{"formula": "iridium platinum nickel silicide IrPtNi2Si4", "sg": "Pm, no. 6", "xc": "GGA-PBE", "average volume per atom [Å3/atom]": 13.7}
{"formula": "CN3Ti4", "sg": "Pmmm, no. 47", "xc": "GGA-PBEsol", "average volume per atom [Å3/atom]": 9.4}
{"formula": "CN5Nb5Ti", "sg": "P4mm, no. 99", "xc": "PET-OMat-S (machine-learned potential)", "average volume per atom [Å3/atom]": 10.9}
{"formula": "SiO2", "sg": "C2/c", "experiment": "volume 17.22 Å³/atom (diffraction)", "xc": "PET-MAD-S 1.6+D3(BJ) (machine-learned potential)", "average volume per atom [Å3/atom]": 13.7}
{"formula": "lutetium iron oxide LuFe2O4", "sg": "C2/m, no. 12", "case": "+2% biaxial strain in the (001) plane", "experiment": "unstrained LuFe2O4 (R-3m): volume 12.34 Å³/atom (diffraction)", "xc": "MACE-MPA-0 (machine-learned potential)", "average volume per atom [Å3/atom]": 13.2}
{"formula": "ordered Mg0.5Zn0.5O", "sg": "P3m1, no. 156", "case": "+2% biaxial strain in the (10-10) plane", "xc": "PBE+D3", "average volume per atom [Å3/atom]": 12.4}
{"formula": "WSSe", "sg": "P-3m1", "xc": "PET-OMat-S+D3(BJ) (machine-learned potential)", "average volume per atom [Å3/atom]": 18.8}
{"formula": "ordered Hg0.2Zn0.8S", "sg": "I-4m2, no. 119", "xc": "GGA-PBE", "average volume per atom [Å3/atom]": 21.4}